DFT results

| crystal | symmetry | case | measured | functional | remark | result |
|---|---|---|---|---|---|---|
| WMoN2 | P63/mmc | neutral Mo-on-W antisite, under +0.75% of biaxial strain in the (0001) plane (on the ordered crystal's own axes), 32-atom cell | - | AM05 | - | density of electronic states g(E) within roughly 0.4 eV on either side of the Fermi level 0.427 states/eV per atom |
| Li4CdP2 | R-3m | (11-20) surface, 8.7 Å film | - | PBE+D3(BJ) | - | ionisation energy 4.22 eV |
| CuCrS2 | R3m | under +3% of biaxial strain in the (0001) plane | unstrained CuCrS2 (R3m): ordered moment 2.37 μB (for Cr, by neutron diffraction) | DFT (r2SCAN) | - | maximum site-projected spin moment 3.044 μB |
| TiNiGe2 | Pmn2_1 | - | - | MACE-MPA-0 (machine-learned potential) | - | E_f -0.34 eV atom⁻¹ |
| MnPdTe2 | P-3m1 | - | - | DFT (PBEsol) | - | mean atomic volume 21.2 Å³/atom |
| ordered Ta0.5Nb0.5C (010) | R-3m | thickness t = 6.3 Å | - | DFT (PBE) | - | density of electronic states g(E) within roughly 0.2 eV on either side of the Fermi level 0.413 states/eV per atom |
| ordered Si1.5Ge0.5C | C222_1 | - | - | HSE06@PBE | - | calculated electronic band gap 1.00 eV |
| ordered Ga0.8Al0.2As | I-4 | Al_Ga^0, 30-atom cell, μi = μi(pure element) | - | PET-OMAD-S (machine-learned potential) | - | defect formation energy -0.23 eV |
| Mn2CoNi | P4/mmm | - | - | WC | - | net magnetization 2.16 Bohr magnetons per atom |
| Hf7TaC5 | Cm | - | - | MACE-MPA-0 (machine-learned potential) | - | E_f -0.79 eV atom⁻¹ |
| ordered GeS0.125Se0.875 | Pm | Br_Se (site 5 of 5), Br doping level: 14.3% | - | rev-vdW-DF2 | - | unit cell dimension a 4.259 Å; lattice parameter b 7.716 Å; c-axis lattice parameter 11.18 Å; average distance from the dopant site to its 3 nearest neighbors 2.926 Å; relative change in mean atomic volume -1.380 % |
| ScZnAlO4 | R3m | - | - | DFT (PBEsol) | - | Voigt–Reuss–Hill shear modulus 70.53 GPa; Hill Young's modulus EH 187.8 GPa; elastic modulus C11 284.7 GPa; elastic modulus C12 138.5 GPa; elastic modulus C13 130.1 GPa |
| Ga2SeS | P3m1 | neutral S-on-Se antisite (site 1 of 2), 32-atom cell | - | PBE+D4 | - | calculated largest spacing between adjacent energy levels near the Fermi level 1.109 eV; calculated energy separation between the highest filled and lowest empty states 1.109 eV |
| MnVBi2 | P-3m1 | - | - | PET-OMat-S (machine-learned potential) | - | E_f 0.29 eV atom⁻¹ |
| SnPbGeSiO8 | P2 | - | - | LAK | doubtful: it includes the strain energy of another functional's geometry | E_f -1.80 eV atom⁻¹ |
| MgZnSe2 | P63mc | (10-10) surface, 7.2 Å film | - | PBE+D3(BJ) | - | E_vac − E_CBM 3.98 eV |
| Sb2Se2Te | R3m | 2D sheet, N = 2 layers | - | DFT (PBE) | doubtful | ionisation energy 4.39 eV |
| Nb | - | thin film exposing the (110) face, about 9 Å thick, with molybdenum in place of the outermost niobium | - | DFT (PBE) | - | work function Φ 4.39 eV |
| ordered Mg0.125Zn0.875O | Pm | V_O^0 (site 4 of 8), simulation box of 32 atoms | - | DFT (PBEsol) | - | calculated largest spacing between adjacent energy levels near the Fermi level 1.012 eV; calculated energy separation between the highest filled and lowest empty states 1.012 eV |
| hcp Lu | - | - | - | DFT (PBEsol) | - | density of electronic states g(E) within roughly 0.2 eV on either side of the Fermi level 1.634 states/eV per atom; avg. Fermi velocity vF 3.053 10⁵ m/s |
| SnGe4STe4 | R3m | (11-20) surface, 8.4 Å film | - | DFT (PBE) | - | calculated electronic band gap 0.77 eV |
| YScSi2O7 | C2 | Li_i^0, 33-atom cell, μi = μi(pure element) | - | DFT (LDA) | - | defect formation energy 1.10 eV |
| CuAl3 | C2/m | (010) surface, 4.2 Å film | - | DFT (PBE) | doubtful: the k-mesh, or the interpolation on it, may be too coarse | density of electronic states g(E) within roughly 0.2 eV on either side of the Fermi level 0.470 states/eV per atom |
| potarite (PdHg) | P4/mmm | Pd_Hg^0, simulation box of 32 atoms | - | DFT (PBE) | - | density of electronic states g(E) within roughly 0.4 eV on either side of the Fermi level 0.308 states/eV per atom |